Computed values

Fe3Co5B4 (space group Amm2) by GGA-PBE → net magnetic moment μ 0.92 μ_B/atom
wurtzite AlN (space group P63mc), -0.8% uniaxial strain along [0001] by PBEsol+D3 → lowest ω_opt(Γ) (< 0 if imaginary) 239.1 cm-1
trigonal Ge2Au2Te5 (space group P-3m1) by rVV10 (remark: without LO-TO splitting) → highest Γ-point phonon frequency 143 cm-1
hexagonal CoBN2 (space group P-6m2), lattice parameters set to FeBN2 values by rVV10 → D(EF) 0.387 states/eV per atom, average vF 5.643 10⁵ m/s
monoclinic NbVWS8 (space group Cm) by GGA-PBEsol → formation enthalpy -0.41 eV/atom
cubic cobalt aluminide (CoAl) (space group Pm-3m), lattice parameters set to RuAl values by SevenNet-0 (machine-learned potential) → longitudinal acoustic velocity (polycrystalline average) 4.671 km s⁻¹, polycrystalline shear wave velocity 2.580 km s⁻¹, elastic Debye temperature θD 358.6 K; vs experimental value: unstrained CoAl (Pm-3m): Debye temperature 630 K (calorimetric, adiabatic low-temperature calorimetry)
MnCoNi6 (space group Pmm2) by GGA-PBE → net magnetic moment μ 1.09 μ_B/atom
rhombohedral cadmium metastannate (CdSnO3) (space group R32), +3% (11-20) biaxial strain by PBE+D3 (remark: doubtful: the gap is so narrow that the bands may be crossed or inverted) → calculated bandgap 0.10 eV; vs experimental value: unstrained CdSnO3 (Pnma): band gap 3.0 eV (powder)
trigonal NbCrCN (space group P3m1) by rSCAN → atomic volume 9.8 Å^3/atom
Sn2VSe6, atomically thin sheet by GGA-PBEsol → net magnetic moment μ 0.10 μ_B/atom
MgZn4S5 (space group R3m), -1.5% biaxial strain in the (0001) plane by GGA-PBE → calculated direct gap Eg,dir 2.185 eV
trigonal NbMoCN (space group P3m1) by AM05 → D(E) averaged from about 0.2 eV below to about 0.2 eV above EF 0.292 states/eV per atom